At the DFT-r2SCAN level, MnBi2S4 (space group I4_1/amd, tetragonal) shows a calculated maximum gap around the Fermi energy of 1.878 eV and a calculated occupied-unoccupied gap of 1.878 eV.
At the DFT-PBEsol level, sulfur replacing phosphorus (next to 1 Al and 3 Ga) in Ga7AlN6P2 (space group P3m1, trigonal) (1 out of 8) shows a ΔE_sub of -0.5 eV.
At the DFT-r2SCAN level, a neutral tantalum vacancy defect in NaBi2TaO6 (space group R3, rhombohedral) (40-atom supercell, referenced to the pure elements) shows an energy of formation of 13.7 eV.
At the DFT-r2SCAN level, the (10-10) facet of Pb4S2SeTe (space group R-3m, rhombohedral) (slab thickness = 5.0 Å) shows a surface energy γ of 0.3 J m⁻².
At the SevenNet-l3i5 (machine-learned potential) level, A15 Mo3Ge (space group Pm-3n, cubic) shows a mean atomic volume of 15 Å^3/atom.
According to DFT-PBEsol, the (010) surface of Y5TeSe5 (space group C2/m) (8.6 Å film) has a N(E) within ~0.2 eV of EF of 0.364 states/eV per atom.
According to DFT-HSE06, the (100) facet of rutile magnesium difluoride (space group P4_2/mnm, tetragonal) (slab thickness = 13.9 Å) has an EA of 2.4 eV.
According to WC, the (001) facet of Au8AgIn2 (space group Immm, orthorhombic) (slab thickness = 5.9 Å) has a workfunction of 4.6 eV.
At the DFT-HSE06 level, the (100) facet of LaIr2GeSi (space group I4mm, tetragonal) (slab thickness = 12.4 Å) shows a N(E) within ~0.2 eV of EF of 0.259 states/eV per atom.
According to r2SCAN+D3(BJ), a sheet of AuHS (space group Aem2) (1 layer) has an EA of 2.8 eV.
According to DFT-r2SCAN, the (101) surface of Hf5PtZn4 (space group P4/mmm) (9.7 Å film) has a workfunction of 4.2 eV.
According to DD-PBE0, a neutral selenium vacancy defect (site 1 of 3) in Mo2Se3Te (space group R3m, rhombohedral) (calculated in a cell of 24 atoms) has a calculated maximum gap around the Fermi energy of 0.440 eV and a calculated occupied-unoccupied gap of 0.440 eV. Measurements on Mo2Se3Te (alloy, P63/mmc) find an optical gap of 1.42 eV (1 layer, photoluminescence peak).
According to DFT-HSE06, the (100) facet of Cd3Zn2S3Se2 (space group Imm2, orthorhombic) (slab thickness = 8.1 Å) has a valence band maximum below the vacuum level of 6.3 eV.
At the DFT-HSE06 level, a neutral silver-on-copper antisite defect in AgCu2 (space group Fd-3m, cubic) (supercell size: 48 atoms, chemical potential limit: Cu-rich) (remark: doubtful: it includes the strain energy of another functional's geometry) shows an energy of formation of 0.4 eV.
According to DFT-r2SCAN, the (010) facet of zinc tungsten oxide (space group P2_1/c, monoclinic) (slab thickness = 7.0 Å) has a valence band maximum below the vacuum level of 7.6 eV.
According to r2SCAN+SOC, a neutral copper vacancy defect (next to 6 Au, 4 Cu and 2 Pt) in PtAu2Cu3 (space group C2/m, monoclinic) (calculated in a cell of 36 atoms) has a N(E) within ~0.4 eV of EF of 0.323 states/eV per atom.